Calculated properties

WC-type AsTa, (112̄0) face, 8.4 Å film by PET-OMat-S (machine-learned potential) → surface energy 1.74 J/m^2
Cd₄Hg₂S₃Se₃ (P3m1) by DFT-PBE → computed energy of the lowest unoccupied state relative to the highest occupied state 0.042 eV
Al2PAs (P3m1), (11-20) surface, 9.8 Å film by SevenNet-l3i5 (machine-learned potential) → surface energy 0.72 J/m^2
ordered NbAs₀.₅P₀.₅ (Pc) by DFT-PBEsol → V/N 16.3 Å^3/atom
Si₄TaTi (Amm2), neutral Ti vacancy (VTi), 30-atom cell by DFT (r2SCAN) → average outward movement of the atoms coordinating the defect site -0.103 angstrom, displacement d_max of the most displaced host atom 0.172 angstrom
ordered Hf₀.₄Zr₀.₂Ti₀.₄N (Imm2), C-for-N substitution (CN) (site 4 of 5), 20% C by DFT-PBEsol → electronic DOS in a window of about ±0.4 eV centered on the Fermi energy 0.346 states/eV per atom
NaLaTe2 (R-3m) by SCAN (remark: doubtful: it includes the strain energy of another functional's geometry) → formation energy -1.59 eV per atom
hausmannite (Mn₃O₄), Fe-for-Mn substitution (FeMn) (site 1 of 2), 1 in 12 by WC (remark: doubtful: it includes the strain energy of another functional's geometry) → energy of substitution 0.64 eV
CSi₃ (Fmm2), (1 0 0) face, 8.5 Å film by Tersoff (force field) → surface energy 1.57 J/m^2
Ti4SiPd (P-6m2), (11-20) surface, 6.7 Å film by PET-MAD-S 1.6 (machine-learned potential) → surface energy 1.89 J/m^2
4H-CSi, (101̄0) face, 5.3 Å film, hydrogen-capped by PBE+D3 → computed band-gap energy 3.16 eV [observed: bulk CSi (4H, P63mc): band gap 3.26 eV (below 5 K)]
AlAuO₇V₂ (C2), W-for-vanadium substitution (W_V), 1 in 6 by DFT-PBEsol → total magnetization of the cell 1 μ_B, largest atomic spin magnetic moment 0.257 μ_B
HfO₄V, (010) film, about 13 Å thick ({110} on the underlying tetragonal axes) by DFT-PBEsol → electron work function 5.05 eV
ordered HfPtS₃.₅Se₀.₅ (P1), neutral S vacancy (VS) (site 3 of 7), 24-atom cell by HSE06@PBE → computed largest spacing between adjacent energy levels near the Fermi level 1.163 eV, computed energy of the lowest unoccupied state relative to the highest occupied state 1.163 eV
L12 Al₃Ce by r2SCAN+SOC (remark: doubtful) → electronic DOS in a window of about ±0.2 eV centered on the Fermi energy 1.426 states/eV per atom, average Fermi velocity 1.978 10⁵ m/s
AlGa₂In₃Sb₆ (P3m1), Pb-for-In substitution (PbIn) (site 3 of 3), 1 in 9 by DFT (r2SCAN) → computed energy of the lowest unoccupied state relative to the highest occupied state 0.000 eV
LaO₄Sb (Pbcn), Ta-for-Sb substitution (TaSb), 1 in 8 by DFT-PBE (remark: doubtful: it includes the strain energy of another functional's geometry) → energy of substitution -6.37 eV
TaTe₄ (P4/mcc), (1 1 0) face, 9.2 Å film by HSEsol → computed band-gap energy 0.00 eV [observed: bulk TaTe4 (P4/mcc): band gap 0 eV (metallic, no gap)]
AsMg₃P (Cmme) by SevenNet-0 (machine-learned potential) → compression modulus 54 GPa
L10 NiPt, (1 1 0) face, 5.8 Å film by DFT-PBE → spin polarization near E_F -44.69 %, largest atomic spin magnetic moment 0.860 μ_B
RuSe₂ (Pnnm) by MACE-MPA-0 (machine-learned potential) → V/N 18.9 Å^3/atom [observed: RuSe2 (Pa-3): volume 17.42 Å³/atom (diffraction)]
BN (P6̄m2) by r2SCAN+rVV10 → electron band mass 0.77 m_e
S₈TaW₃ (P6̄m2), Sb-for-S substitution (SbS) (site 1 of 4), 12.5% Sb by rSCAN → electronic DOS in a window of about ±0.4 eV centered on the Fermi energy 0.288 states/eV per atom
C (Fd3̄m), (1 1 1) face, 16.5 Å film, hydrogen-capped by SCC-DFTB+LJ (tight binding) → computed lowest direct bandgap 7.047 eV [observed: bulk C (diamond, Fd-3m): smallest direct gap 7.02 eV (single crystal, 295 K, type IIb, optical)]
ordered Hf₀.₅Zr₀.₂₅Ti₀.₂₅O₂ (I4̄) by revPBE (remark: doubtful: it includes the strain energy of another functional's geometry) → enthalpy of mixing ΔH_mix from the I41/a end members HfZrO₄ and HfTiO₄ 3.594 meV per atom
BaCl2, (110) film, about 10 Å thick, with Pb for the outermost Ba by SCAN → valence band maximum below the vacuum level 7.17 eV
scheelite-type LuO₄V, (0 0 1) face, 8.2 Å film by DFT-PBE (remark: doubtful: it includes the strain energy of another functional's geometry) → surface energy 0.59 J/m^2
α-WB (I41/amd), (110) surface, 6.7 Å film by DFT-PBE → electron work function 4.62 eV
AsLiMn (P4/nmm), (1 0 0) face, 7.6 Å film by DFT-PBEsol (remark: not the ground state) → electronic DOS in a window of about ±0.2 eV centered on the Fermi energy 0.567 states/eV per atom, spin polarization near E_F -12.72 %, largest atomic spin magnetic moment 2.942 μ_B
CNTi₂ (R3̄m) by DFT-PBE → a 3.031 angstrom, c lattice constant 14.88 angstrom
RuNi2Si6 (I4/mmm), (100) surface, 5.8 Å film by DFT (r2SCAN) → electron work function 5.00 eV
GaSb, (110) film, about 9 Å thick by HSE06@PBE → computed lowest direct bandgap 1.599 eV